Calculated properties

When Pd6CuTe (space group Fm-3m) is calculated with r2SCAN, for the best-conducting or the mean polarisation (remark: above a zero of ε1 at 6.05 eV that is too damped to count), the energy of the lowest plasmon for the best-conducting or the mean polarisation is 21.61 eV. We ran DFT (r2SCAN) on CuHgInTe₃ (space group Cm) and found that its volume is 32.0 Å³/atom. We ran DFT (r2SCAN) on Ru₃GaGe₂ (space group P4/mmm) and found that its volume is 13.5 Å³/atom. We ran DFT (r2SCAN) on the (10-11) surface of Mg13Ir3 (space group R-3c) and found that its surface energy is 1.06 J/m2. We ran r2SCANh on Sr₆YAl(BO₃)₆ (space group R3̄) (remark: without LO-TO splitting) and found that its highest zone-center phonon frequency is 1357 cm-1. We ran DFT (r2SCAN) on PdS (space group P4₂/mmc) and found that its density is 6.10 g/cm³, its energy above competing phases is 8 meV/atom, its cohesive energy is 3.99 eV/atom and its states at Fermi level is 0.06 per eV per atom. Experimentally, PdS (B34, P42/m) has a density of 6.6 g/cm³. Experimentally, PdS (P42/m) has a cohesive energy of 3.8 eV per atom. When the (110) Cs₃In₂Sb₂ surface (space group Immm) is calculated with r2SCAN+rVV10, the surface energy is 0.34 J/m2. When GaAlSb₂ (space group R3m) (gap: own, wavelength: 365, period: 100, width: 30, height: 150) is calculated with Meep, on r2SCAN+rVV10, the wire-grid extinction ratio at 365 nm is 45.7 dB and the wire-grid transmittance at 365 nm is 53 %. We ran DFT (r2SCAN) on YCo₂Ga₃ (space group Cmcm) and found that its density is 7.37 g/cm³, its energy above competing phases is 53 meV/atom, its cohesive energy is 4.09 eV/atom and its states at Fermi level is 0.52 per eV per atom. We ran DFT (r2SCAN) on the (411) bcc Fe surface and found that its surface energy is 2.58 J/m2. When Fe (bcc, Im-3m) is measured, the mean surface energy is 2.1 J/m². We ran DFT (r2SCAN) on the (114) surface of LiSmMo2O8 (space group I-4) (remark: perhaps lowered by a distortion) and found that its surface energy is 0.62 J/m2. When Sc₅Si₂Te₂ (space group Cmce) is calculated with DFT (r2SCAN), the density is 4.61 g/cm³, the energy above competing phases is 1 meV/atom, the cohesive energy is 4.84 eV/atom and the states at Fermi level is 0.61 per eV per atom. When TaOsSb (space group F4̄3m) is calculated with hybrid DFT (HSE06), the calculated band gap is 1.23 eV. When In₇Te (space group Fm3̄m) is calculated with r2SCAN+rVV10, the volume is 27.2 Å³/atom. When B₆P (space group R3̄m) is calculated with DFT (r2SCAN), the density is 2.61 g/cm³, the energy above competing phases is -187 meV/atom and the cohesive energy is 6.12 eV/atom. When it is measured, the density is 2.6 g/cm³ (rhombohedral). When In₂AlAs₃ (space group I4̄m2) is calculated with r2SCAN+rVV10, the net magnetic moment is 0.00 μB/atom. We ran r2SCAN+rVV10 on Hg2Ge2AsP3 (space group C2) and found that its net magnetic moment is 0.00 μB/atom. When Cu₂InAlSe₂S₂ (space group P1) is calculated with HSEsol, the calculated least direct gap is 1.77 eV, the density is 4.87 g/cm³ and the energy above competing phases is 39 meV/atom. We ran anisotropic Eliashberg theory in r2SCAN on La₃CoGa₁₀ (space group Immm) (spin-orbit: if heavy) and found that its superconducting temperature by anisotropic Eliashberg theory in r2SCAN, with any correction for spin-orbit coupling is 0.1 K. When AgCu₂SbS₄ (space group Pmn2₁) is calculated with r2SCANh, the calculated least direct gap is 0.76 eV, the density is 4.83 g/cm³ and the energy above competing phases is 5 meV/atom. We ran DFT (r2SCAN) on MgHg₃S₄ (space group P4̄3m) and found that its lattice thermal conductivity in its best direction at 300 K by the Boltzmann equation in r2SCAN is 0.63 W/(m K). We ran DFT (r2SCAN) on Y₄GaS₃ (space group I4/mmm) and found that its density is 4.84 g/cm³, its energy above competing phases is -9 meV/atom, its cohesive energy is 5.45 eV/atom and its states at Fermi level is 0.23 per eV per atom. We ran r2SCAN+rVV10 on ZnInAsSe (space group R3m) and found that its density is 5.44 g/cm³, its energy above competing phases is 49 meV/atom and its cohesive energy is 3.06 eV/atom. When Bi₂WO₆ (space group C2/m) is calculated with DD-RSH-CAM with spin-orbit coupling, the calculated excess of the least direct gap over the band gap by DD-RSH-CAM is 0.18 eV. We ran hybrid DFT (HSE06) on GeSe₂ (space group Ibam) and found that its calculated least direct gap is 1.96 eV. In the lab, GeSe2 (P21/c) shows a band gap of 2.5 eV (crystalline). We ran DFT (r2SCAN) on Y₁₁Ag₄In₉ (space group Cmmm) and found that its formation energy is -0.55 eV/atom. When LuHgPb (space group Cmmm) is calculated with DFT (r2SCAN), the density is 12.80 g/cm³, the energy above competing phases is 41 meV/atom, the cohesive energy is 2.87 eV/atom and the states at Fermi level is 0.55 per eV per atom. We ran DFT (r2SCAN) on the (221) Mn₃Ir₅ surface (space group Cmmm) and found that its work function is 5.02 eV. We ran r2SCAN+rVV10 with independent particles and HSE06's gap, where absorption reaches 1 per μm on CaGa₂Si₂O₈ (space group P1̄) (gap: HSE06, wavelength: 589, thickness: 500) (remark: 0.57 eV above the gap) and found that its photon energy at which absorption reaches 1 per μm is 6.59 eV. When MgNiSi₂ (space group P2₁/m) is calculated with DFT (r2SCAN), the phonon-limited resistivity at 300 K along the best direction in r2SCAN, with any correction for spin-orbit coupling is 8.89 μΩ cm. We ran DFT (r2SCAN) on BaMn₂As₂ (space group P3̄m1) and found that its calculated band gap is 0.31 eV. In the lab, BaMn2As2 (I4/mmm) shows a band gap of 0.86 eV (single crystal, infrared transmission). When Mg₂ZnAs₂ (space group P3m1) is calculated with Boltzmann equation in r2SCAN, the share of the lattice thermal conductivity that is tunnelling between modes at 300 K by the Boltzmann equation in r2SCAN is 11.94 %, the ratio of the best direction's lattice thermal conductivity to the worst's at 300 K by the Boltzmann equation in r2SCAN is 1.72, the lattice thermal conductivity in its worst direction at 300 K by the Boltzmann equation in r2SCAN is 1.20 W/(m K), the mean width of the phonons, as a share of their frequency, at 300 K by the Boltzmann equation in r2SCAN is 4.11 %, the mean lattice thermal conductivity at 300 K by the Boltzmann equation in r2SCAN is 1.78 W/(m K) and the mean lattice thermal conductivity in r2SCAN at 300 K in grains of 20 nm is 1.14 W/(m K).